Benchmark for Ag3F8 (P21/c)

Volume. Calculations give 13.58 Å³/atom with r2SCANh, 13.59 Å³/atom with r²SCAN and 12.97 Å³/atom with r2SCAN+rVV10. Measurements give 13.71 Å³/atom (diffraction).